DFT results

Calculations on a sheet of BN with PBE+D3 yield a computed band gap E_g of 4.7 eV.
Calculations on ordered Hf0.5Ti0.5Cl3 [P312, No. 149] (at 3 GPa) with PBE+D3(BJ) yield a computed band gap E_g of 0.0 eV.
Calculations on a sheet of BiGaSeTe2 with r²SCAN yield a computed band gap E_g of 1.2 eV.
Calculations on CaBe2As2 [P-3m1, No. 164] with r²SCAN yield a computed band gap E_g of 0.9 eV.
With WC, we obtain for a sheet of Sc2BiSbSe4Te2 (-2% biaxial strain in its plane) a computed band gap E_g of 1.1 eV.
Experimentally, AgGaSSe (alloy, I-42d) has a band gap of 2.33 eV (nanostructure, UV-vis absorption edge extrapolation). With r²SCAN, we obtain for AgGaSSe [Pc, No. 7] (P1 order with 50% unlike pairs) a computed band gap E_g of 0.8 eV.
In experiments on unstrained CdIn2Se4 (P-42m), the band gap is 1.55 eV (photocurrent spectral response in a photoelectrochemical cell). Calculations on cadmium indium selenide (CdIn2Se4) [Aem2, No. 39] (on the lattice of ZnIn2Se4) with HSE06@PBE yield a computed band gap E_g of 1.4 eV.
Calculations on RuIr2Co [C2/m, No. 12] (-1.6% biaxial strain in the (001) plane) with WC yield a computed band gap E_g of 0.0 eV.
Calculations on LuSc3AlN5 [R3m, No. 160] with LDA yield a computed band gap E_g of 0.0 eV.
With BLYP, we obtain for LiAg2Al [P4/mmm, No. 123] (+1.5% biaxial strain in the (001) plane) a computed band gap E_g of 0.0 eV.
Calculations on GeSiO4 [Cmmm] with HSE06 yield a computed band gap E_g of 4.8 eV.
Calculations on Au2CuIn3Sn6 [P3m1] (+1.6% biaxial strain in the (0001) plane) with BLYP yield a computed band gap E_g of 0.0 eV.
With GGA-PBEsol, we obtain for ordered Hf0.5Ti0.5Se2 [Pc, No. 7] (on the lattice of HfTiS4) a computed band gap E_g of 0.0 eV.
Measurements on unstrained RbI (rocksalt, Fm-3m) find a band gap of 6.1 eV. With HSE06@PBE, we obtain for CsCl-type rubidium iodide [Pm-3m, No. 221] (+2% biaxial strain in the (001) plane) a computed band gap E_g of 4.3 eV.
As measured, unstrained GaN (P63mc) has a band gap of 3.4 eV (bulk). With GW (G0W0@PBE), we obtain for hexagonal gallium mononitride (+1.5% biaxial strain in the (0001) plane, other dimensions held) a computed band gap E_g of 2.7 eV.
With PBE+D3(BJ), we obtain for AuInAsCl [Pmn21, No. 31] a computed band gap E_g of 0.0 eV.
With HSEsol, we obtain for HfPbGeSiO8 [P2, No. 3] a computed band gap E_g of 3.1 eV.
With GGA-PBEsol, we obtain for YPt2InP [P4/nmm, No. 129] (at 5 GPa) a computed band gap E_g of 0.0 eV.
Calculations on CuGe3Te4 [Cmmm, No. 65] (at 8 GPa) with GGA-PBE yield a computed band gap E_g of 0.0 eV.
With GGA-PBE, we obtain for Hf4SnO10 [C2/m] a computed band gap E_g of 2.8 eV.
Calculations on In3Al3N4P2 [P3m1] (at 6 GPa) with r²SCAN yield a computed band gap E_g of 0.0 eV.
Calculations on ReBiO4 [Cmcm] (-1% uniaxial strain along [001]) with LDA yield a computed band gap E_g of 0.0 eV.
Calculations on SnGeSi4O12 [C2, No. 5] (-2% biaxial strain in the (001) plane) with mBJ yield a computed band gap E_g of 5.7 eV.
Measurements on ScNbO4 (monoclinic wolframite-type, P2/c) find a band gap of 4.8 eV (powder, UV-vis diffuse reflectance). With HSE06, we obtain for scandium orthoniobate (ScNbO4) [P-4m2, No. 115] a computed band gap E_g of 3.2 eV.
Experiment gives unstrained WS2 (2H, P63/mmc) a band gap of 1.4 eV (bulk, indirect). With LDA (VWN), we obtain for tungsten(IV) sulfide (WS2) [P63/mmc, No. 194] (on the lattice of WSe2) a computed band gap E_g of 0.6 eV.
Calculations on RbAgIn2Br8 [P-1, No. 2] (at 2 GPa) with HSE06@PBE yield a computed band gap E_g of 2.0 eV.
With PBEsol0, we obtain for Ag2CdGeSe4 [C2, No. 5] a computed band gap E_g of 1.7 eV.
As measured, SnO2 (rutile, P42/mnm) has a band gap of 3.8 eV (powder, UV-vis-NIR diffuse reflectance). Calculations on tin(IV) oxide (SnO2) [P42/nmc, No. 137] with GW (G0W0@PBE) yield a computed band gap E_g of 1.8 eV.
With r²SCAN, we obtain for a sheet of ZrTiSe2Te2 (+0.75% biaxial strain in its plane) a computed band gap E_g of 0.0 eV.
With optB88-vdW, we obtain for Ruddlesden-Popper Ba2SnO4 [I4/mmm] a computed band gap E_g of 2.3 eV.
With GGA-PBEsol, we obtain for TaMoGeSi3 [P4mm, No. 99] a computed band gap E_g of 0.0 eV.
In the lab, SrSb2O6 (P-31m) shows a band gap of 5.0 eV (powder, optical). Calculations on rosiaite-type strontium metaantimonate with LAK yield a computed band gap E_g of 3.8 eV.